Task: estimate the DFT-r2SCAN result for ScNi4Cu in F-43m.
Answer: compression modulus 158 GPa

Task: estimate the DFT-r2SCAN result for ScAlSi in Cmcm.
Answer: plasma frequency 4.14 eV, Fermi-surface rms average of vF 6.07 ×10⁵ m/s, product of electrical resistivity ρ and carrier mean free path λ 18.8 ×10⁻¹⁶ Ω m², minimum plasma energy ħω_p 3.22 eV, maximum plasma frequency 4.75 eV and resistivity–mean free path product along the best axis 13.3 ×10⁻¹⁶ Ω m²

Q: What does DFT-r2SCAN give for ScGa2Al in P4/mmm?
A: The density of electronic states at εF is 0.37 per eV per atom.

Q: What does DFT-r2SCAN give for CeOsP2 in R-3m?
A: The CBM effective mass is 2.60 m0.

Task: estimate the DFT-r2SCAN result for AgBiMoO5 in C2/c.
Answer: electron effective mass along b 0.78 m0, electron effective mass at 5° from [10−1] 0.91 m0 and electron effective mass at 6° from [101] 1.5 m0

Task: estimate the DFT-r2SCAN result for Ti4WRu3 in P4/mmm.
Answer: compression modulus 222 GPa

Task: estimate the DFT-r2SCAN result for TiPdAu6 in C2/m.
Answer: shear modulus μ 34.9 GPa, E 97.6 GPa, Poisson's ratio (μ) 0.40, density ρ 16.4 g/cm^3, bulk modulus 159 GPa and A^U 1.3

Task: estimate the DFT-r2SCAN result for Zr4Rh in I4/m.
Answer: Zr 4d contribution to N(EF) in states per eV per Zr atom 1.00 and Rh 4d contribution to N(EF) in states per eV per Rh atom 0.37

Task: estimate the DFT-r2SCAN result for CsOH·2H2O in Pca21.
Answer: me* along c 0.44 m0, me*[100] 0.45 m0 and electron effective mass along b 0.45 m0

Q: What does DFT-r2SCAN give for PrNi2Si2 in I4/mmm?
A: The bandwidth of hyperbolic dispersion is 0.00 eV and the interband ε2 averaged over 800–2500 nm is 24.

Q: What does DFT-r2SCAN give for Sc2OsIr in Fm-3m?
A: The Sc 3d contribution to N(EF) in states per eV per Sc atom is 0.40, the Os 5d contribution to N(EF) in states per eV per Os atom is 0.32 and the Ir 5d contribution to N(EF) in states per eV per Ir atom is 0.18.

Task: estimate the DFT-r2SCAN result for LaAu2GaSi in P4/nmm.
Answer: Fermi-level DOS including spin-orbit effects 0.35 per eV per atom

Q: What does DFT-r2SCAN give for CoNi9Cu2 in P4/mmm (remark: metallic, and in good metals electrons carry most of the heat)?
A: The ratio of bulk modulus to shear modulus is 2.27, the vl is 5.99 km s⁻¹, the transverse acoustic velocity is 3.16 km s⁻¹, the average sound velocity is 3.53 km s⁻¹, the Debye temperature TD is 478 K and the κ_min is 1.4 W/m-K.

Q: What does DFT-r2SCAN give for Y2IrAl7Ge4 in P-421m?
A: The V/N is 19.0 Å³/atom.

Q: What does r²SCAN+rVV10 give for NaGa(NH2)4 in P21/c?
A: The C46 is -1.2 GPa.

Q: What does r²SCAN+rVV10 give for Rb4Co2S5 in P-1?
A: The ΔHf is -0.97 eV/atom.

Task: estimate the DFT-r2SCAN result for Hf2NiRh in P21/m.
Answer: ε2^inter(3 eV) 13 and ε2^inter(5 eV) 11

Task: estimate the r²SCAN+rVV10 result for LaMnInSe3 in Cmcm.
Answer: La 5d orbital occupancy per atom 1.8, La 4f orbital occupancy per atom 0.2, La 4f-band center vs. VBM (occupied states) -1.46 eV, Mn 3d orbital occupancy per atom 5.3, Mn 3d-band center vs. VBM (occupied states) -2.99 eV and In 5s orbital occupancy per atom 1.9

Q: What does DFT-r2SCAN give for Mn3Fe9Co in P1?
A: The ΔHf is 0.05 eV/atom.

Q: What does DFT-r2SCAN give for Sc8CoZn2 in C2/m?
A: The V/N is 20.7 Å³/atom.

When Ca5VN5 (Pbcm) is measured, the volume is 15.46 Å³/atom (295 K, diffraction).
Q: What does DFT-r2SCAN give for Ca5VN5 in Pbcm?
A: The V/N is 15.3 Å³/atom.

Q: What does DFT-r2SCAN give for Y12ScC7 in R-3?
A: The C11 is 139 GPa, the C12 is 44.0 GPa, the C13 is 37.0 GPa, the C33 is 152 GPa, the C44 is 49.6 GPa and the C14 is -4.6 GPa.

Q: What does DFT-r2SCAN give for La2CuSi2 in C2/m?
A: The C11 is 118 GPa, the C12 is 31.8 GPa, the C13 is 35.2 GPa, the C22 is 100 GPa, the C23 is 30.6 GPa and the C33 is 136 GPa.

Q: What does DFT-HSE06 give for C19H16ClRh in C2?
A: The theoretical Eg^dir is 3.08 eV and the theoretical Eg^SOC is 3.04 eV.